DFT results

Compound & Space group & System & Theory & Remark & Result & expt. \\
\hline
NiMg(1 1 0) surface & Pm-3m & 10.6 Å thin film & DFT-PBE & - & work function 4.02 eV & - \\
Ga2CS & R3m & neutral vacant gallium site (4-fold site), relative to the pure elements, supercell of 28 atoms & MACE-MPA-0+D3(BJ) (machine-learned potential) & - & defect formation energy 1.49 eV & - \\
In2Te2S & - & two-dimensional (2D) nanosheet & DFT-PBE & - & lattice constant a 4.097 Å; mean distance to the nearest neighbour 2.881 Å; height between the outermost atoms 6.691 Å; mean distance from S to its 3 nearest neighbours 2.901 Å; mean distance from Te to its 3 nearest neighbours 2.877 Å & - \\
InNa3O2 & Pmmm & lead on the indium site, substitution level 1/4 & DFT (r2SCAN) & - & density of states within about 0.4 eV of the Fermi level 0.221 states/eV per atom & - \\
V2CoNiSi2 & P-4m2 & - & DFT-PBE & doubtful & density of states within about 0.4 eV of the Fermi level 0.727 states/eV per atom; spin polarisation near the Fermi level 37.60 % & - \\
Ge3SiO8 & C2 & neutral silicon antisite on the germanium site (site 1 of 2), relative to the pure elements, supercell of 24 atoms & PBEsol+D3(BJ) & - & defect formation energy -3.59 eV & - \\
sodium iron trifluoride (NaFeF3) & Cmcm & - & r2SCAN+rVV10 & - & largest spin moment on one atom 3.476 μB & NaFeF3 (Pnma): ordered moment 4.242 μB (for Fe, powder neutron diffraction) \\
Ti4NbN5 & C2/m & neutral vacant nitrogen site (next to 1 Nb and 5 Ti), supercell size: 30 atoms & DFT (r2SCAN) & - & density of states within about 0.4 eV of the Fermi level 0.425 states/eV per atom & - \\
CoNiAl2(1 1 0) surface & P4/mmm & 6.0 Å thin film & DFT-PBEsol & - & density of states within about 0.2 eV of the Fermi level 0.666 states/eV per atom & - \\
AuCuSn2 & P-3m1 & - & PET-MAD-S 1.6 (machine-learned potential) & - & lowest optical phonon at the zone centre (negative if imaginary) 69.72 cm⁻¹ & - \\
CrTaC2 & P-6 & - & revPBE & - & volume 10.8 Å³/atom & - \\
RbNaH2O2 & Pm & - & SevenNet-0 (machine-learned potential) & - & volume 17.2 Å³/atom & - \\
CoPt3Ni2(1 1 0) surface & P4/mmm & 7.5 Å thin film & DFT-PBEsol & - & density of states within about 0.2 eV of the Fermi level 1.401 states/eV per atom; spin polarisation near the Fermi level -48.56 %; largest spin moment on one atom 1.976 μB & - \\
GeSi3(0 0 1) surface & P2/m & 13.4 Å layer with hydrogen surface passivation & DFT-PBEsol & - & distance between the film's outermost nuclei other than H 11.10 Å; shortest distance between two atoms other than H 2.335 Å & - \\
Hf2TiN3 & Immm & - & DFT (r2SCAN) & - & density of states within about 0.4 eV of the Fermi level 0.361 states/eV per atom & - \\
InGaSSe & R3m & two-dimensional (2D) nanosheet, layer count 1 & DFT (LDA) & doubtful & ionization energy 6.48 eV & - \\
CdZnSe2 & R3m & (11-20) surface, 6.2 Å film & HSE06@PBE & - & calculated smallest direct gap 2.556 eV & bulk CdZnSe2 (alloy, F-43m): band gap 2.1 eV (experimental value quoted from Adachi's 2009 compilation) \\
Al2BAs3(11-20) surface & P3m1 & 9.5 Å thin film & HSE06@PBE & - & ionization energy 5.35 eV & - \\
In2AlGaTe4 & P3m1 & - & r2SCAN+D3(BJ) & - & lattice constant a 4.186 Å; lattice constant c 17.65 Å & - \\
SnSi13 & R3 & cobalt on the silicon site (site 4 of 5), substitution level 1/26 & DFT (LDA) & doubtful: it includes the strain energy of another functional's geometry & substitution energy 1.42 eV & - \\
KCu4S3 & P4/mmm & Se substituting for S (8-fold site), 1 in 12 & rSCAN & doubtful: it includes the strain energy of another functional's geometry & substitution energy 0.22 eV & - \\
Al3In & Pm-3m & - & DFT (r2SCAN) & - & density of states within about 0.4 eV of the Fermi level 0.417 states/eV per atom & - \\
orthorhombic platinum monosilicide(0 1 0) surface & Pnma & 7.3 Å thin film & DFT-PBE & - & density of states within about 0.2 eV of the Fermi level 0.400 states/eV per atom & - \\
Li2TaNbO6 & R3 & neutral vacant tantalum site, supercell size: 40 atoms & DFT-PBE & - & mean outward shift of the defect site's first shell of neighbours 0.300 Å; largest shift of a host atom 0.679 Å & - \\
In3GaSb4 & P3m1 & Te substituting for Sb (site 3 of 4), 6.25% Te & DFT-PBEsol & - & density of states within about 0.4 eV of the Fermi level 0.115 states/eV per atom & - \\
InGaS2 & P3m1 & sheet, 3 layers & HSE06@PBE & - & calculated band gap 2.07 eV & - \\
PdNiGe2(1 0 0) surface & Pmn2_1 & 5.3 Å thin film & MACE-MPA-0 (machine-learned potential) & - & surface energy 1.15 J/m2 & - \\
NiO8Cl2 & R-3 & - & LDA+U & - & largest spin moment on one atom 1.705 μB & - \\
monoclinic indium(II) selenide & - & - & HSE06@PBE & - & calculated band gap 1.04 eV & InSe (phase not stated): band gap 1.2 eV (approximate) \\
Bi4S3Te3 & C2/m & two-dimensional (2D) nanosheet, 2-layer & DFT (LDA) & - & ionization energy 5.36 eV & - \\
CsCl-type RuTi & - & - & DFT-PBE & - & density of states within about 0.2 eV of the Fermi level 0.272 states/eV per atom; mean Fermi velocity 6.329 10⁵ m/s & - \\
dicalcium stannate (Ca2SnO4) & Pbam & - & DFT-PBE & - & bulk modulus 117 GPa & bulk modulus 125 GPa (orthorhombic Pb2PtO4-type, 300 K, high-pressure synchrotron powder XRD) \\